DFT (PBEsol) gives ordered InP0.8As0.2 (R3m) (remark: doubtful: the gap is so narrow that the bands may be inverted) an average electron effective mass of 0.03 m₀.

DFT (PBEsol) predicts that In6IrO8Si2 (Fm-3m) (-3.6% equibiaxial strain in (001)) has a cell volume per atom of 14.4 Å³/atom.

DFT (PBE) gives BrCsI2Sn (P4/mmm) ((001)-plane biaxial strain: +2.4%, cell clamped out of plane) (remark: doubtful) a strain energy per atom of 6.509 meV atom⁻¹.

SevenNet-0 (machine-learned potential) gives FeHf2NiO6 (R3) (+4.5% equibiaxial strain in (0001)) a cell volume per atom of 12.3 Å³/atom.

r²SCAN+rVV10 predicts that AsB3Ga3N5 (P3m1) (under 0.5 GPa) has a density of states within about 0.4 eV of the Fermi energy of 0.109 states/eV per atom.

DFT (PBEsol) predicts that Co2O4Si (Fd-3m) has an a-axis lattice constant of 8.082 angstrom, a crystal density of 5.284 g cm⁻³ and an average nearest-neighbor distance ⟨d_NN⟩ of 1.779 angstrom. As measured, it has a = 8.137 Å (spinel) and a density of 5.174 g/cm³ (spinel, from X-ray cell).

PET-OMat-S (machine-learned potential) gives NZr (P6_3/mmc) (-4.5% equibiaxial strain in (0001)) a cell volume per atom of 11.4 Å³/atom. In experiments on unstrained NZr (Fm-3m), the volume is 11.99 Å³/atom (diffraction).

DFT (PBEsol) predicts that Li3Ni3TeO8 (R-3m) (-2.4% biaxial strain in the (0001) plane) has a perpendicular strain ε_⊥ along the (0001) normal of 1.302 %.

r²SCAN+D3(BJ) gives PdPtS2Te2 (Pm) a d_min(S–first shell) of 2.429 angstrom and a first-shell S bond distance (max.) of 2.600 angstrom.

TPSS gives ordered Mg0.5Zn0.5Pt3O4 (Pm-3) (remark: doubtful) a density of states within about 0.4 eV of the Fermi energy of 0.300 states/eV per atom.

PET-OMat-S (machine-learned potential) gives GeN4Si2 (P2_1/m) (+4.5% [010]/[100] shear strain) a strain energy per atom of 5.881 meV atom⁻¹ and a shearing stress (τ) of 3.765 GPa.

DFT (PBE) gives Pb3S2Se (P-3m1) (remark: doubtful: it includes the strain energy of another functional's geometry) an E_form of -0.54 eV/atom.

SCAN gives Ru3Co (P-6m2) (+2% biaxial strain in the (0001) plane) a calculated band-gap energy of 0.00 eV.

r2SCAN meta-GGA gives NbO4Y (P2_1/c) (+1.2% equibiaxial strain in (001)) a cell volume per atom of 13.3 Å³/atom. As measured, unstrained NbO4Y (C2/c) has a volume of 12.36 Å³/atom (diffraction).

HSE06 hybrid DFT gives CaF6Pd (R-3) a calculated band-gap energy of 4.25 eV.

DFT (PBEsol) predicts that Al2N3Y (P-3m1) has a cell volume per atom of 10.3 Å³/atom.

DFT (PBE) predicts that C6NbTa5 (Pmmm) (-1.5% equibiaxial strain in (001)) has a cell volume per atom of 11.0 Å³/atom.

DFT (PBEsol) predicts that AuZn (R-3m) has a density of states within about 0.2 eV of the Fermi energy of 0.304 states/eV per atom and a Fermi-surface average of v_F of 10.86 10⁵ m/s.

DFT (PBEsol) gives ordered AuIn0.5Ga0.5O2 (C2/m) (ε_[001] = -3%, uniaxial) a density of states within about 0.2 eV of the Fermi energy of 0.125 states/eV per atom, a strain energy per atom of 6.121 meV atom⁻¹ and an axial stress under uniaxial loading (tensile positive) of -4.746 GPa.

DFT (PBE) gives FePdPt2 (Pmmm) (remark: doubtful: it includes the strain energy of another functional's geometry) an E_form of -0.15 eV/atom.

DFT (PBEsol) gives AgEuHfO6W (F-43m) (keeping the NaEuHfWO6 lattice) a maximum site-projected spin moment of 6.710 μB.

HSE06@PBE gives AsBO3Sr3 (P6_3/mmc) a calculated lowest direct bandgap of 2.802 eV.

DFT (PBEsol) gives NbScSn4 (I422) (-1.5% equibiaxial strain in (110)) a density of states within about 0.2 eV of the Fermi energy of 0.747 states/eV per atom, a strain energy per atom of 5.150 meV atom⁻¹ and a mean in-plane stress σ_∥ (positive = tensile) of -2.421 GPa.

DFT (PBEsol) predicts that L10 VIr (P4/mmm) has an a-axis lattice constant of 2.721 angstrom, a lattice parameter c of 3.647 angstrom, a crystal density of 14.96 g cm⁻³, an average nearest-neighbor distance ⟨d_NN⟩ of 2.651 angstrom, a d_min(V–first shell) of 2.651 angstrom and a first-shell V bond distance (max.) of 2.721 angstrom. Experimentally, it has a = 2.748, c = 3.651 Å (diffraction).